## pyrite-type zinc disulfide
rVV10 results
average volume per atom: 18.3 Å³ per atom

## rutile tin(IV) oxide
vdW-DF2 results
formation enthalpy: -1.73 eV per atom
measured: formation enthalpy = -138.7 kcal/mol (298 K, CO/CO2 equilibrium)

## chalcopyrite lithium indium ditelluride
r²SCAN+rVV10 results
atomisation energy per atom: 3.07 eV per atom

## pyrite ferrous disulfide
r²SCAN+D4 results
bulk modulus K: 161 GPa
measured: bulk modulus = 143 GPa (pyrite, 298 K, DAC XRD compression)

## fluorite calcium difluoride, at the r²SCAN equilibrium geometry
RPA results
atomisation energy per atom: 5.20 eV per atom
measured: cohesive energy = 1548 kJ/mol, or 5.348 eV per atom (298 K, enthalpy of atomization at 25 C)

## USi3 (Pm-3m)
PBE0 results
local spin moment on U: 1.44 μB

## skutterudite CoAs3 (Im-3), on the r2SCAN structure
mTASK results
calculated band gap: 0.31 eV
measured: band gap = 0.25 eV (thermal gap, approximate)

## orthorhombic praseodymium scandium oxide, at the r²SCAN equilibrium geometry
HSE results
remark: 4f levels left out
calculated band gap: 6.04 eV
measured: band gap = 4.74 eV

## cubic K2S (dipotassium monosulfide) (Fm-3m), at the r2SCAN+rVV10 geometry
G0W0 from r²SCAN results
calculated minimum direct energy gap: 4.53 eV

## orthorhombic Ag2CrO4 (disilver chromate) (Pnma)
B3LYP results
average volume per atom: 15.1 Å³ per atom
measured: volume = 13.99 Å³/atom (diffraction)

## rock-salt HfN (Fm-3m)
PBE0 results
average volume per atom: 11.6 Å³ per atom
measured: volume = 11.53 Å³/atom (diffraction)

## rock-salt AgF (Fm-3m)
RPBE results
calculated band gap: 0.07 eV
measured: band gap = 2.8 eV (4.8 K)

## hexagonal Zr5Pb3 (P63/mcm)
BEEF-vdW results
a-axis lattice constant: 8.686 Å
c lattice constant: 5.887 Å
measured: a = 8.53 Å (Mn5Si3 type)

## cubic Ru2VGe (Fm-3m)
B3LYP results
calculated minimum direct energy gap: 1.10 eV

## orthorhombic MoBr3 (molybdenum(III) bromide) (Pmmn)
r²SCAN0 results
calculated minimum direct energy gap: 4.49 eV

## monoclinic NaCeP2Se6 (P21/c)
HSE results
net magnetization: 0.10 μ_B/atom